Computed values

Calculations on the La-Ag-Al compound La₃Ag₃Al₂ (Pmmm) with r2SCAN yield a net magnetic moment of 0.00 μB/atom. Calculations on the (0001) facet of zinc indium tin antimonide (ZnInSnSb₃) (P3m1) with r2SCAN yield a surface energy of 0.37 J/m2. With r2SCAN+rVV10, we obtain for Sn₂TeO₆ (C2/c) (no spin) a formation energy of -1.59 eV/atom. Calculations on Zn₂GeO₃ (Pma2) with r2SCAN yield a density of 5.06 g/cm³, an energy above competing phases of 165 meV/atom and a cohesive energy of 3.96 eV/atom. With r2SCAN+rVV10, we obtain for Mn₂RhH₄Br (P-4m2) a formation energy of -0.18 eV/atom. With r2SCAN, we obtain for Cs₄NaPbNS₃ (P2₁/c) a net magnetic moment of 0.00 μB/atom. Calculations on YMgScZrO₆ (R3) with HSE06 yield a calculated least direct gap of 6.30 eV and a calculated band gap with spin-orbit coupling of 6.20 eV. With r2SCAN+U, we obtain for nickel gallium oxide (Ni₂Ga₂O₅) (I2₁2₁2₁) a formation energy of -1.77 eV/atom. Calculations on NbSbO4 (P21/c) with HSE06 yield a volume of 13.7 Å³/atom. In experiments on NbSbO4 (Pna21), the volume is 13.47 Å³/atom (diffraction). With r2SCAN, we obtain for Sr2GeO3 (P-3) a net magnetic moment of 0.00 μB/atom. Calculations on iron rhodium silicide (Fe₂Rh₃Si) (R-3m) with r2SCAN yield a formation energy of -0.45 eV/atom. With r2SCAN+U, we obtain for CuAuVO5 (C2/m) a net magnetic moment of 0.00 μB/atom. With r2SCAN+U, we obtain for VO2 (P4/mnc) a net magnetic moment of 0.00 μB/atom. With r2SCAN+rVV10, we obtain for cobalt bromide (CoBr₂) (Pnma) a volume of 23.6 Å³/atom. Calculations on zinc tin oxide (Zn₄SnO₅) (P2₁) with r2SCAN+rVV10 yield a volume of 14.0 Å³/atom. Calculations on rucklidgeite (PbBi₂Te₄) with r2SCAN+rVV10 yield a formation energy of -0.33 eV/atom. Measurements on it find a formation enthalpy of -150 kJ/mol.